Computed values

Measurements on CsMnBr3 (P63/mmc) find a = 7.618, c = 6.519 Å (diffraction). When cesium manganese bromide (CsMnBr<sub>3</sub>) (space group P6<sub>3</sub>/mmc, hexagonal) is calculated with HSEsol, the a-axis lattice constant is 7.602 angstrom and the unit cell dimension c is 6.413 angstrom.
As measured, Li2CO3 (C2/c) has a = 8.345, b = 4.975, c = 6.16 Å (4 K, neutron powder diffraction, on the paper's own axes). When zabuyelite (lithium carbonate) is calculated with rev-vdW-DF2, the a-axis lattice constant is 8.378 angstrom, the unit cell dimension b is 5.001 angstrom, the unit cell dimension c is 6.164 angstrom and the crystallographic angle β is 114.56 °.
In the lab, KI (Fm-3m) shows a shear modulus of 6.21 GPa, a Young's modulus of 15 GPa (polycrystal, 298 K), a Poisson's ratio of 0.289 (rock salt, single crystal, 295 K, Hill average of single-crystal constants, ultrasonic pulse), a C11 of 27.4 GPa (single crystal) and a C12 of 4.3 GPa (adiabatic). When rock salt potassium iodide is calculated with vdW-DF-cx, the modulus of elasticity in shear (isotropic) is 6.23 GPa, the isotropic Young's modulus is 15.8 GPa, the isotropic Poisson's ratio is 0.268, the c<sub>11</sub> is 29.8 GPa, the c<sub>12</sub> is 2.1 GPa and the c<sub>13</sub> is 2.1 GPa.
When Sn<sub>2</sub>Ta<sub>2</sub>O<sub>7</sub> (space group Fd-3m, cubic) is calculated with HSEsol, the calculated direct band gap is 2.43 eV.
In experiments on AuSe (C2/m), the formation enthalpy is -1.9 kcal/mol (α, 298 K). We ran revPBE on AuSe (space group C2/m) (remark: it relaxed far from the starting structure) and found that its formation energy per atom is -0.16 eV per atom.
As measured, CrCl3 (R-3) has a saturation moment per atom of 0.72 μB (in a saturating field, magnetometry). We ran RPBE on chromium(III) chloride (CrCl<sub>3</sub>) (space group C2/m, monoclinic) and found that its net spin moment is 0.75 Bohr magnetons per atom.
We ran LDA on D022 niobium trialuminide and found that its formation energy per atom is -0.43 eV per atom.
Measurements on EuIn2As2 (P63/mmc) find a saturation moment per atom of 1.38 μB (single crystal, in a saturating field, 2 K, magnetization isotherm). When EuIn<sub>2</sub>As<sub>2</sub> (space group P6<sub>3</sub>/mmc, hexagonal) is calculated with BLYP, the net spin moment is 1.39 Bohr magnetons per atom.